DFT results

1. alpha-Li2O: HSE06 calculated bandgap energy 6.65 eV; vs experimental value: band gap 8.0 eV
2. monoclinic FeCo4Al (space group #12): derived from the RPA on the volume (on r2SCAN's orbitals) density (RPA) 7.57 g/cm3
3. cubic perovskite CsCaCl3: r2SCAN+rVV10 volume per atom 30.9 Å^3/atom
4. orthorhombic MnGa4 (space group #58): PBEsol+DMFT at 600 K with a fixed double counting magnetic-ion character at the poorer band edge in DMFT, set to 0 if gapless or if a wide band determines the gap 0.00 %
5. tetragonal CsNaCdS2 (space group #119): AFQMC on cohesion (with the RPA's size correction) E_coh (AFQMC) 2.94 eV/atom, relative correlation contribution to the cohesive energy 37 %
6. tetragonal Rb3Au2Br (space group #123): r²SCAN theoretical density 5.81 g/cm3, atomisation energy per atom 2.59 eV/atom
7. rhombohedral CeB2C (space group #166): r²SCAN volume per atom 11.9 Å^3/atom; vs experimental value: volume 11.85 Å³/atom (diffraction)
8. monoclinic SrFeSbO5 (space group #15): HSE06 calculated bandgap energy 4.00 eV
9. ferrous pseudobrookite (FeTi2O5): r2SCAN+U net magnetic moment μ 0.00 μ_B/atom
10. monoclinic SrBiO3 (space group #14), (111)-oriented surface: r²SCAN (remark: perhaps lowered by a distortion) surface energy per unit area 0.68 J/m2
11. monoclinic Hg2SiSe2S2 (space group #5): r2SCAN+rVV10 (remark: the crystal is unstable) −ΔE_rxn for O2 uptake 7.33 eV per molecule
12. orthorhombic Ag2FeSnSe4 (space group #31): r2SCAN+rVV10 theoretical density 5.66 g/cm3, formation energy ΔE_cp relative to the most competing phases 45 meV/atom, atomisation energy per atom 3.46 eV/atom